Q: What does DFT-PBEsol give for ZrPtCoZn [I4̄m2]?
A: The volume is 14.9 Å³ per atom.

Task: estimate the DFT-HSE06 result for ZnSb₂ [Pna2₁] (remark: without LO-TO splitting).
Answer: top optical phonon 207 cm⁻¹

Q: What does HSE12s give for In₃AlP₂N₂ [Pmm2]?
A: The computed smallest direct gap is 0.409 eV.

Task: estimate the DFT-PBEsol result for AgGaGeSe₄ [I4̄] (uniaxially strained by +2.4% along [100], zero transverse strain) (remark: without LO-TO splitting).
Answer: top optical phonon 268 cm⁻¹

Task: estimate the DFT-PBEsol result for Ta₃Au [P4/mmm].
Answer: volume 17.4 Å³ per atom
In the lab, Ta3Au (Pm-3n) shows a volume of 17.78 Å³/atom (diffraction).

Q: What does DD-PBE0+SOC give for Sr₂GaBiO₆ [C2/m]?
A: The computed smallest direct gap is 2.139 eV.

Task: estimate the DFT-PBEsol result for LaYCu₂Ge₂ [P3̄m1].
Answer: volume 19.8 Å³ per atom

Q: What does DFT-HSE06 give for Sc₃InAlN₅ [R3m]?
A: The computed band gap is 1.99 eV.

Task: estimate the r²SCAN+D3(BJ)-ATM result for Fr₂NbSeI₅ [I4mm].
Answer: hole mass (harmonic mean over directions) 0.873 m_e

Q: What does DFT-r2SCAN give for Mg₃Zr₂Ru [P4/mmm]?
A: The resistivity times mean free path, ρλ (along c) is 32.90 10⁻¹⁶ Ω m².

Q: What does DFT-r2SCAN give for K2MgH3F [Immm] (+1% biaxial strain in the (001) plane)?
A: The volume is 15.7 Å³ per atom.

Q: What does DFT-PBEsol give for SrPt₃P [I4mm]?
A: The resistivity times mean free path, ρλ (in the basal plane) is 16.84 10⁻¹⁶ Ω m², the resistivity times mean free path, ρλ (along c) is 8.556 10⁻¹⁶ Ω m², the Poisson's ratio (Hill average) is 0.343, the longitudinal speed of sound in a polycrystal is 4.150 km/s, the transverse speed of sound in a polycrystal is 2.030 km/s and the elastic Debye temperature is 259.8 K.
Measurements on SrPt3P (tetragonal distorted antiperovskite (antipolar), P4/nmm) find a Debye temperature of 190 K (ceramic, calorimetric, specific heat in 9 T field).